First-principles data

Compound & Symmetry & System & Method & Remark & Result & measured \\
\hline
rhombohedral Bi$_{2}$SnZn & #160 & - & SevenNet-0 (machine-learned potential) & - & volume per atom 36.0 Å3/atom & - \\
VTiCN & R3m & (11-20) surface, 5.9 Å film & PBEsol & - & γ$_{surf}$ 3.11 J m-2 & - \\
monoclinic Ca$_{4}$F$_{6}$BrCl & #6 & - & r²SCAN & - & ⟨ε$_{∞}$⟩ 2.469 & - \\
orthorhombic AlGaN$_{2}$ & #26 & - & HSE06@PBE & - & computed widest band gap in the vicinity of the Fermi level 4.132 eV; computed HOMO-LUMO gap 4.132 eV & - \\
orthorhombic Ti$_{3}$Hf$_{3}$N$_{4}$O$_{6}$ & #38 & neutral hafnium on the titanium site (next to 2 N and 4 O), 48 atoms per supercell, pure elements as reference & SevenNet-0 (machine-learned potential) & - & formation enthalpy -1.05 eV & - \\
c-BN & - & (1 1 0) face, slab thickness = 9.0 Å & r²SCAN & - & electron affinity 4.02 eV & BN (cubic, F-43m): electron affinity -0.3 eV \\
alpha-PtTi & - & (1 0 0) face, slab thickness = 11.4 Å & r²SCAN & doubtful: it includes the strain energy of another functional's geometry & γ$_{surf}$ 1.94 J m-2 & - \\
TaMo3N4 & P-3m1 & (10-10) surface, 12.3 Å film & PBEsol & - & γ$_{surf}$ 2.34 J m-2 & - \\
rhombohedral Al$_{3}$In$_{2}$As$_{4}$Sb & #160 & neutral arsenic vacancy (site 3 of 4), 30-atom simulation cell & PBE & - & total spin magnetic moment of the cell 0.912 μB; largest atomic spin magnetic moment 0.165 μB & - \\
trigonal Si$_{4}$Ge$_{3}$C & #156 & - & r²SCAN & doubtful: it includes the strain energy of another functional's geometry & formation energy 0.29 eV per atom & - \\
beta-InSe & - & ultrathin sheet, N = 3 layers & PBE+D3(BJ) & - & cleavage energy E$_{cl}$ 0.29 J m-2 & - \\
marcasite FeTe$_{2}$ & #58 & (0 0 1) face, slab thickness = 7.7 Å & PBEsol & - & net magnetic moment μ 0.33 μB/atom & - \\
monoclinic Ge$_{3}$Si$_{7}$ & #5 & neutral silicon vacancy (site 3 of 4), 40-atom simulation cell & PBE & - & computed HOMO-LUMO gap 0.000 eV & - \\
alpha-Sr2CrO4 & I4/mmm & - & PBEsol & - & net magnetic moment μ 0.28 μB/atom & - \\
orthorhombic TiZrHfN$_{3}$ & #44 & neutral hafnium vacancy, 30-atom simulation cell & PBE & - & DOS within ~0.4 eV of E$_{F}$ 0.292 states/eV per atom & - \\
monoclinic SrBa$_{2}$Si$_{6}$ & #12 & - & LDA & - & DOS within ~0.2 eV of E$_{F}$ 0.289 states/eV per atom & - \\
zinc-blende InSb & F-43m & (110) surface, 7.0 Å film & TPSS & doubtful: it includes the strain energy of another functional's geometry & γ$_{surf}$ 0.37 J m-2 & - \\
monoclinic NbKCl$_{6}$ & #4 & - & PBE+D3(BJ) & - & a 6.730 Å; b 10.25 Å; unit-cell parameter c 6.730 Å & - \\
tetragonal Sr$_{2}$AsH & #123 & arsenic-site germanium, at a (001) biaxial strain of -1% (ordered structure's axes), site fraction 1/8 & PBE & - & a 5.045 Å; unit-cell parameter c 4.093 Å; average distance from the dopant site to its 8 nearest neighbors 3.250 Å; change in cell volume per atom -0.825 % & - \\
tetragonal Mn$_{2}$CoFe$_{2}$ & #107 & manganese-site copper (8-fold site), 1 of 10 replaced & PBEsol & - & ΔE$_{sub}$ 0.35 eV & - \\
MnSe & P63/mmc & - & PBEsol & not the ground state & DOS within ~0.2 eV of E$_{F}$ 0.747 states/eV per atom; mean Fermi speed 3.901 10⁵ m/s; spin polarisation near the Fermi level -4.83 %; largest atomic spin magnetic moment 3.653 μB & - \\
BiSbSeTe2 & Pm & - & PBE+D3(BJ) & - & volume per atom 30.7 Å3/atom & - \\
monoclinic GeSiO$_{4}$ & #14 & (0 0 1) face, slab thickness = 9.4 Å & HSEsol & - & IP 8.50 eV & - \\
tetragonal GaSc$_{5}$N$_{6}$ & #123 & - & PBEsol & - & a 3.147 Å; unit-cell parameter c 13.27 Å & - \\
AlGaCu & - & (110)-oriented film, ca. 8 Å thick, outermost aluminum exchanged for silicon & PBE & - & computed band gap 0.00 eV & - \\
orthorhombic MoW$_{3}$S$_{8}$ & #25 & neutral tungsten vacancy (site 3 of 3), 24-atom simulation cell & PBE+D3(BJ) & - & mean outward displacement of first-shell atoms from the defect site 0.000 Å; largest atomic shift in the host crystal 0.079 Å & - \\
4H-SiC & P63mc & neutral C interstitial, 32-atom cell & PBE+D3 & - & computed widest band gap in the vicinity of the Fermi level 0.319 eV; computed HOMO-LUMO gap 0.201 eV & undoped SiC (4H polytype, P63mc): band gap 3.26 eV \\
monoclinic PbSbS$_{2}$Br & #12 & (1 0 0) face, slab thickness = 20.5 Å & PBE & - & IP 5.00 eV & - \\
Al4PAs2Sb & P-42m & Si substituting for P, 1 in 8 & r²SCAN & - & computed widest band gap in the vicinity of the Fermi level 0.918 eV; computed HOMO-LUMO gap 0.000 eV & - \\
tetragonal SnSi$_{2}$Ge$_{3}$ & #119 & (1 0 0) face, slab thickness 6.1 Å, H-passivated & LDA & - & IP 4.35 eV & - \\
2H-WTe$_{2}$ & #194 & ultrathin sheet, N = 3 layers & rVV10 & - & computed direct gap E$_{g}$,dir 0.940 eV & - \\
orthorhombic SnNiCu$_{2}$ & #31 & - & PBEsol & - & DOS within ~0.2 eV of E$_{F}$ 0.439 states/eV per atom & - \\